Computed values

Formula & Space group & Case & Theory & Remark & Result & measured \\
\hline
SiGe5N8 & Pm & - & PET-OMat-S (machine-learned potential) & - & E$_{form}$ -0.27 eV per atom & - \\
O$_{6}$PbSrTi$_{2}$ & P4/mmm, #123 & - & CHGNet 0.3.0 (machine-learned potential) & - & average volume per atom 12.4 Å³/atom & - \\
β-BiI & - & uniaxial [100] strain of +3% & PET-OMat-S+D3(BJ) (machine-learned potential) & - & average volume per atom 39.8 Å³/atom & unstrained BiI (C2/m): volume 39.78 Å³/atom (diffraction) \\
As$_{3}$In$_{4}$P & R3m, #160 & uniaxial [11$\bar{2}$0] strain of -2.4% & GFN1-xTB (tight binding) & - & E$_{strained}$ − E$_{unstrained}$ 2.421 meV/atom; longitudinal stress in uniaxial tension (+) or compression (−) -1.175 GPa & - \\
HfMo$_{3}$N$_{6}$Ti$_{2}$ & P3m1, #156 & (0001)-plane biaxial strain: +1.6% & PET-OMAD-S (machine-learned potential) & - & E$_{strained}$ − E$_{unstrained}$ 7.151 meV/atom; half-trace of the in-plane stress tensor (compression negative) 6.907 GPa & - \\
SiGe & R3 & - & GFN1-xTB (tight binding) & - & theoretical bandgap 0.00 eV & Si0.5Ge0.5 (alloy, amorphous): optical gap 1.43 eV (film, hydrogenated a-Si,Ge:H, about 50 at.% Ge, magnetron sputtered, Tauc plot) \\
Ru & Fm$\bar{3}$m, #225 & - & PBE & - & DOS near E$_{F}$ (about ±0.2 eV) 1.112 states/eV per atom; average electron speed at the Fermi level 6.656 10⁵ m/s; VRH shear modulus G 187.2 GPa; Young's modulus (Voigt–Reuss–Hill average) 467.3 GPa; C$_{11}$ 474.3 GPa; C$_{12}$ 226.2 GPa & Ru (P63/mmc): shear modulus 168.6 GPa, Young's modulus 422 GPa (annealed) \\
Mn$_{2}$OSe & I$\bar{4}$m2, #119 & - & LDA & not the ground state & E$_{form}$ -0.60 eV per atom & - \\